- Ge5N8Si (Pm): PET-OMAD-S (machine-learned potential) volume 12.0 Å³ per atom
- C2CdS6Zn (R-3): DFT-PBE electron effective mass 0.52 electron masses
- InAl3As4 (Cm), +2% uniaxial strain along [001], other dimensions held: DFT-HSE06 theoretical smallest direct gap 1.881 eV
- Ca2Cl6Pb (P-3m1): DFT-PBE density 3.444 g/cm³, mean distance to the nearest neighbour 2.906 Å, lattice constant a 4.857 Å, lattice constant c 11.80 Å, mean distance from the Cl site to its first shell of neighbours 3.208 Å
- O4TiV (I-4m2), (110) biaxial strain, ε = +1.5%: DFT-PBEsol density of states within about 0.2 eV of the Fermi level 0.531 states/eV per atom, spin polarisation near the Fermi level 90.82 %, largest spin moment on one atom 0.927 μB, energy relative to the unstrained cell 2.872 meV/atom, mean in-plane stress, positive in tension 2.962 GPa
- MoWZn12 (R-3m): PW91 magnetic moment 0.03 μB per atom
- O12TeW3 (Pmmm): DFT-PBEsol (remark: doubtful) hole mass (harmonic mean over directions) 1.592 m_e
- MoSTe (Pm): HSE06@PBE theoretical smallest direct gap 1.091 eV
- Ba2SrTi3O9 (Cmmm), at 10 GPa: DFT-r2SCAN lattice constant a 5.527 Å, lattice constant b 16.56 Å, lattice constant c 3.904 Å, density 6.038 g/cm³, mean distance to the nearest neighbour 2.108 Å, shortest distance from Sr to its first shell of neighbours 2.707 Å
- AuLi2Sn (F-43m), (111) biaxial strain, ε_∥ = +2.4%, ε_⊥ = 0: rev-vdW-DF2 density of states within about 0.2 eV of the Fermi level 0.267 states/eV per atom, mean Fermi velocity 10.13 10⁵ m/s, energy relative to the unstrained cell 8.678 meV/atom, mean in-plane stress, positive in tension 3.090 GPa
- Ga4InP5 (Imm2), uniaxial strain ∥ [100]: +4.5%: GFN1-xTB (tight binding) volume 23.4 Å³ per atom
- Br6Cs2PbZn (I4/m): PBE+D3 (remark: doubtful: it includes the strain energy of another functional's geometry) formation energy -1.55 eV per atom
- Ge3HSr5 (I4/mcm): PBE+D3(BJ) (remark: doubtful) density of states within about 0.4 eV of the Fermi level 0.471 states/eV per atom
- Mg3Zn5S8 (Pm), +2% biaxial strain in the (100) plane: DFT-r2SCAN hole mass (harmonic mean over directions) 0.568 m_e, energy relative to the unstrained cell 5.831 meV/atom, mean in-plane stress, positive in tension 2.284 GPa
- 19H-silicon carbide, (10-10) biaxial strain, ε = +1%: SevenNet-0 (machine-learned potential) energy relative to the unstrained cell 2.743 meV/atom, mean in-plane stress, positive in tension 4.143 GPa
- Cs4O6TeW (P3), shear strain of +4.5% between the [1-100] and [11-20] directions: DFT (LDA) (remark: doubtful) hole mass (harmonic mean over directions) 1.258 m_e
- AuCuPdSn (Pmm2), (100) biaxial strain, ε = -2.4%: DFT-PBEsol density of states within about 0.2 eV of the Fermi level 0.351 states/eV per atom, energy relative to the unstrained cell 10.20 meV/atom, mean in-plane stress, positive in tension -4.182 GPa
- Al2CoIr (Fm-3m), using the LiIrAl2 cell parameters: DFT-PBE mean distance to the nearest neighbour 2.615 Å, mean distance from the Co site to its 8 nearest neighbours 2.615 Å
- rutile GeO2 (P42/mnm): AM05 volume 9.7 Å³ per atom; vs lab value: volume = 9.26 Å³/atom (diffraction)
- LuNSc3 (Pm-3m): DFT-PBE lowest optical phonon at the zone centre (negative if imaginary) 145.0 cm⁻¹
- Li2NbO6Ta (R3), (0001) biaxial strain, ε = +0.75%: DFT-PBE strain normal to the (0001) plane -0.203 %
- Lu2InGaO6 (P-3m1): WC hole mass (harmonic mean over directions) 0.560 m_e
- FePtNi2 (C2/m): LAK magnetic moment 1.30 μB per atom
- PtSe4Sn, isolated sheet, using the SnPtS4 cell parameters: SCAN hole mass (harmonic mean over directions) 0.373 m_e
- ZrSSe, sheet: DFT-HSE06 (remark: doubtful) electron affinity 4.88 eV
- Al2Co2GaPt (Cmmm): PET-OMat-S (machine-learned potential) volume 12.9 Å³ per atom
- Co5NiRu2 (P4/mmm): DFT-PBEsol volume 11.1 Å³ per atom
- AlGa7Sb8 (P3m1): PET-OMAD-S (machine-learned potential) shear modulus (Hill average) 26.36 GPa, Young's modulus (Hill average) 66.80 GPa, elastic constant C11 84.98 GPa, elastic constant C12 33.68 GPa, elastic constant C13 23.28 GPa, elastic constant C33 100.1 GPa
- FeNa2O3 (Cmc2_1): DFT-PBEsol largest spin moment on one atom 2.605 μB
- O6PbSn2Sr (I-42m), +2% strain along [001], no Poisson relaxation: SCAN theoretical band gap 1.65 eV
- AuCu2I3 (P3m1): DFT-PBE electron effective mass 0.11 electron masses
- BiGeScTe4, isolated sheet: DFT-PBEsol theoretical band gap 0.89 eV